| Crystal | Space group | Case | Theory | Remark | Result | measured |
|---|---|---|---|---|---|---|
| Lu3NiGa5 | P-62m | +1% [0001] uniaxial strain, lateral dimensions fixed | DFT (PBEsol) | - | density of states within about 0.2 eV of the Fermi level 0.271 states/eV per atom | - |
| rock salt LiBr | - | - | DFT (PBE) | without LO-TO splitting | highest zone-center phonon frequency 152 cm-1 | LiBr (Fm-3m): highest zone-centre phonon = 170 cm⁻¹ (film, far-infrared transmission) |
| MgSnN2 | R3m | - | MACE-MPA-0 (machine-learned potential) | - | elastic constant C44 46.55 GPa | - |
| Ge5Si3 | Pmm2 | -1.5% [100] uniaxial strain | DFT (r2SCAN) | - | computed smallest direct gap 0.724 eV | - |
| rock salt ScN | - | strained +3.38% in shear between [110] and [001] | DFT-LDA | - | density of states within about 0.2 eV of the Fermi level 0.035 states/eV per atom; energy relative to the unstrained cell 6.813 meV/atom; shear stress 5.968 GPa | - |
| MoS2 | - | atomically thin sheet, strained +1% along both in-plane axes | rev-vdW-DF2 | - | ionization energy 5.88 eV | - |
| wurtzite AlAs | P6_3mc | - | DFT-LDA | - | shear modulus (Hill average) 41.56 GPa; Young's modulus (Hill average) 105.1 GPa; elastic constant C11 135.8 GPa; elastic constant C12 50.35 GPa; elastic constant C13 35.87 GPa | AlAs (F-43m): shear modulus = 42.4 GPa, Young's modulus = 116 GPa |
| In2AsSb | Pmn2_1 | - | PET-MAD-S 1.6 (machine-learned potential) | - | formation energy -0.29 eV/atom | - |
| InS | - | atomically thin sheet, +2.4% uniaxial strain along the shortest lattice vector, other dimensions fixed | PBE+D3(BJ)+SOC | - | electron affinity 4.48 eV | - |
| CuGeSb2S5 | P3m1 | (0001)-plane biaxial strain: -0.5% | DFT (r2SCAN) | - | density of states within about 0.2 eV of the Fermi level 0.452 states/eV per atom | - |
| Ti2TaVS8 | Cmm2 | (100) biaxial strain, ε_∥ = +1.5%, ε_⊥ = 0 | DFT (PBE) | - | net magnetic moment 0.13 μB/atom | - |
| W | Im-3m | - | PBE+SOC | - | computed band gap 0.00 eV | band gap = 0 eV (a metal, no gap) |